BLYP gives a (11-20)-oriented surface of V2CoNi2Si4 (P3m1) (7.5 Å slab) a density of states within about 0.2 eV of the Fermi level of 0.683 states/eV per atom, a spin polarisation near the Fermi level of 28.95 % and a largest spin moment on one atom of 2.768 μB.
DFT-r2SCAN gives a phosphorus substitutional on oxygen (next to 4 Cu) in Ag2Cu2O3 (Fddd) (on 1 of 12 sublattice sites) a density of states within about 0.4 eV of the Fermi level of 0.187 states/eV per atom, a spin polarisation near the Fermi level of -37.54 %, a net spin moment of the cell of 3 μB and a largest spin moment on one atom of 0.553 μB.
r2SCAN+rVV10 gives a (10-10)-oriented surface of Sc3CoAl3Sn2 (P-62m) (18.0 Å slab) a surface energy of 1.27 J/m².
DFT-PBEsol gives a neutral boron vacancy in Ga4BAs4Sb (R3m) (pure-element reservoirs, 40-atom supercell) a formation energy of -0.26 eV.
SCAN predicts that SrPd4Ag (F-43m) has a density of states within about 0.4 eV of the Fermi level of 0.582 states/eV per atom.
DFT-HSE06 gives a (10-11)-oriented surface of MgBe2N2 (P-3m1) (6.8 Å slab) a mean distance to the nearest neighbour of 1.805 Å, a distance between the film's outermost nuclei of 5.413 Å and a shortest distance between two atoms of 1.679 Å.
DFT-HSE06 gives a sodium substitutional on silicon in Ni3Si (Pm-3m) (on 1 of 8 sublattice sites) (remark: doubtful: it includes the strain energy of another functional's geometry) a substitution energy of 2.01 eV.
optB88-vdW gives a (0 1 0)-oriented surface of La3In2Ga2 (C2/m) (4.1 Å slab) a work function of 2.77 eV.
rVV10 gives Pt2Te2Se3S5 (P1) a bulk modulus of 38 GPa.
DFT-PBEsol predicts that NaCuAgPS4 (I-4) has a mean electronic relative permittivity of 6.808 and a long-wavelength refractive index (mean over directions) of 2.609.
DFT-r2SCAN predicts that neutral antisite calcium on the bismuth sublattice in Ca5Si2Bi (Fmmm) (calculated in a cell of 32 atoms) has a mean outward shift of the defect site's first shell of neighbours of 0.099 Å and a largest shift of a host atom of 0.149 Å.
r2SCAN+D3(BJ) predicts that a (1 1 0)-oriented surface of SrGa2Al (Pnma) (9.1 Å slab) has a calculated band gap of 0.00 eV.
PET-OMAD-S (machine-learned potential) predicts that Sr2CaAg3 (P-3m1) has a bulk modulus of 34 GPa.
HISS predicts that a (1 0 1)-oriented surface of Ca3Y (P4/nmm) (11.1 Å slab) has a calculated band gap of 0.00 eV.
DFT-PBEsol gives Fe3B2 (P4/mbm) a bulk modulus of 258 GPa.
r2SCAN+rVV10 predicts that BaPb3 (R-3m) has a density of states within about 0.4 eV of the Fermi level of 0.483 states/eV per atom.
vdW-DF3-opt1 gives a (1 0 0)-oriented surface of La2STe2 (Cmc2_1) (9.0 Å slab) (remark: doubtful: it includes the strain energy of another functional's geometry) a surface energy of 0.74 J/m².
DFT-PBEsol gives Zr2PtSi2 (Immm) a formation energy of -1.12 eV per atom.
MS-B86bl predicts that a (1 1 0)-oriented surface of Cs2RbGaF6 (Fm-3m) (12.9 Å slab) has an ionization energy of 6.75 eV.
When undoped Be2H4BNO3F2 (R32) is measured, the optical gap is 8.12 eV (UV absorption edge). r2SCAN-L gives a tin substitutional on boron in Be2H4BNO3F2 (R3) (on 1 of 4 sublattice sites) a calculated widest gap near the Fermi level of 3.454 eV and a calculated gap between filled and empty levels of 1.159 eV.
HISS predicts that a neutral Pd-on-Ni antisite in WPdNi2Ge2 (P4mm) (24-atom cell) has a density of states within about 0.4 eV of the Fermi level of 0.427 states/eV per atom.
rVV10 predicts that MoTlOI4 (C2) (remark: not the ground state) has a formation energy of -1.02 eV per atom.
DFT-PBEsol gives a (1 1 0)-oriented surface of IrAu8 (I4/mmm) (6.1 Å slab) a work function of 5.26 eV.
r2SCAN+rVV10+SOC gives Hf4CN2 (P1) a calculated band gap of 0.00 eV.
optB88-vdW predicts that a (101)-cut slab of MgTi2Ir2 (thickness ≈ 11 Å, indices referred to the ordered cell, Ru substituted for the outermost Ir) has a density of states within about 0.2 eV of the Fermi level of 0.710 states/eV per atom.
DFT-PBEsol gives a (11-20)-oriented surface of CoPtNiSi3 (R3m) (5.6 Å slab) (remark: doubtful: the cells may differ in a second way, such as a distortion that only some of them made, so their differences needn't come from the stated change) a work function of 4.99 eV.
DFT-r2SCAN gives the (11-20) surface of RbGeVCl6 (P312) (9.8 Å film) (remark: doubtful: the cell isn't fully relaxed) a magnetic moment of 0.22 μB per atom.
DFT-r2SCAN predicts that a (0 1 0)-oriented surface of Ta3Mo2Rh (Cmmm) (6.7 Å slab) has a mean distance to the nearest neighbour of 2.706 Å, a distance between the film's outermost nuclei of 4.354 Å and a shortest distance between two atoms of 2.703 Å.
r2SCAN+SOC predicts that a tungsten substitutional on titanium in L12 TiRh3 (on 1 of 8 sublattice sites) has a substitution energy of 1.25 eV.
DFT-HSE06 predicts that a (1 0 0)-oriented surface of GdOs2Si2 (I4/mmm) (6.2 Å slab) has a calculated band gap of 0.00 eV.
DFT-r2SCAN gives RaMg2S3 (Immm) a hole mass (harmonic mean over directions) of 0.525 m_e.
SevenNet-0 (machine-learned potential) gives Hf3TiN (Pm-3m) a shear modulus (Hill average) of 48.66 GPa, a Young's modulus (Hill average) of 133.5 GPa, an elastic constant C11 of 303.7 GPa, an elastic constant C12 of 108.5 GPa, an elastic constant C44 of 29.31 GPa and a Poisson's ratio (Hill average) of 0.372.